Calculated properties

## TlGaSeTe (P4/mbm)
AM05 results
directionally averaged hole effective mass (harmonic mean): 0.442 m0

## CdSiO$_{3}$ (R32, #155), with the lattice vectors of ZnSiO$_{3}$
r2SCAN results
directionally averaged hole effective mass (harmonic mean): 1.184 m0

## SnGe$_{5}$Se$_{2}$Te$_{4}$ (Cm, #8), [001] axis strained uniaxially by +1%
PBE results
directionally averaged hole effective mass (harmonic mean): 0.225 m0
E(ε) − E(0): 0.537 meV/atom
uniaxial stress (tension positive): 0.683 GPa

## SnSi$_{2}$O$_{6}$ (C2, #5)
r2SCAN results
remark: doubtful
directionally averaged hole effective mass (harmonic mean): 2.957 m0

## ordered Hf$_{0.6}$Zr$_{0.4}$S$_{2}$ (C2/m, #12), [010] axis strained uniaxially by -1%
PBE+D3(BJ) results
directionally averaged hole effective mass (harmonic mean): 0.629 m0
E(ε) − E(0): 0.997 meV/atom
uniaxial stress (tension positive): -1.405 GPa

## Sr$_{3}$Si$_{2}$P$_{4}$ (C2/c, #15)
PBEsol+D3 results
directionally averaged hole effective mass (harmonic mean): 1.552 m0

## Sc$_{5}$InN$_{6}$ (Cm, #8)
WC results
directionally averaged hole effective mass (harmonic mean): 0.412 m0

## wurtzite ZnS
PBE results
directionally averaged hole effective mass (harmonic mean): 0.445 m0
experiment: hole mass = 0.49 m_e (in the basal plane, top)

## TiSiO$_{4}$ (I-4, #82)
PBEsol results
remark: doubtful
directionally averaged hole effective mass (harmonic mean): 1.647 m0

## ScRbOSe (Pmm2, #25)
r2SCAN results
remark: doubtful
directionally averaged hole effective mass (harmonic mean): 0.562 m0

## MoWSSe$_{3}$ (P3m1, #156), sheared by +3% between the [1-100] and [11-20] axes
GFN1-xTB (tight binding) results
directionally averaged hole effective mass (harmonic mean): 0.686 m0
E(ε) − E(0): 3.459 meV/atom
stress in shear: 1.970 GPa

## InScYN$_{3}$ (I4mm, #107)
PBE results
directionally averaged hole effective mass (harmonic mean): 0.375 m0

## half-Heusler FeTaSb
r²SCAN+rVV10 results
directionally averaged hole effective mass (harmonic mean): 0.913 m0
arithmetic mean of the Voigt and Reuss shear moduli: 99.77 GPa
modulus of elasticity (Hill average): 255.5 GPa
elastic stiffness c11: 366.0 GPa
elastic stiffness c12: 108.2 GPa

## Sn$_{2}$HfBa$_{3}$O$_{9}$ (Cmmm, #65)
PBE results
remark: doubtful
directionally averaged hole effective mass (harmonic mean): 1.105 m0

## Mg$_{3}$PbS$_{2}$Se$_{2}$ (Cmmm, #65)
PBEsol results
directionally averaged hole effective mass (harmonic mean): 0.490 m0
arithmetic mean of the Voigt and Reuss shear moduli: 37.33 GPa
modulus of elasticity (Hill average): 94.32 GPa
ν$_{VRH}$: 0.263
longitudinal wave velocity of the polycrystalline aggregate: 4.855 km/s

## Al3PAs2 (P3m1)
PBE results
directionally averaged hole effective mass (harmonic mean): 0.291 m0

## ZrSi$_{2}$O$_{6}$ (C2, #5), with the lattice vectors of GeSi$_{2}$O$_{6}$
AM05 results
remark: doubtful
directionally averaged hole effective mass (harmonic mean): 2.041 m0

## GaInO$_{3}$ (R3c, #161), (11-20) biaxial strain, ε = +3%
GLLB-SC results
remark: doubtful
directionally averaged hole effective mass (harmonic mean): 4.380 m0

## HgPbSSe (R3m, #160)
PW91 results
directionally averaged hole effective mass (harmonic mean): 0.558 m0

## Ca2MgH4P2O10 (P-1), +2% biaxial strain in the (001) plane
PBEsol results
remark: doubtful
directionally averaged hole effective mass (harmonic mean): 3.106 m0

## Sn$_{4}$GeS$_{2}$Se$_{8}$ (P3m1, #156)
r2SCAN results
directionally averaged hole effective mass (harmonic mean): 1.030 m0

## Li$_{2}$HOCl (Pnma, #62), (001) biaxial strain, ε = -1.2%
PBEsol results
remark: doubtful
directionally averaged hole effective mass (harmonic mean): 3.910 m0

## SnZr$_{2}$Pb$_{3}$O$_{9}$ (P4mm, #99)
PBE results
directionally averaged hole effective mass (harmonic mean): 0.745 m0

## AlYO$_{3}$ (Imma, #74), (001) biaxial strain, ε = +2%
GLLB-SC results
remark: doubtful
directionally averaged hole effective mass (harmonic mean): 1.835 m0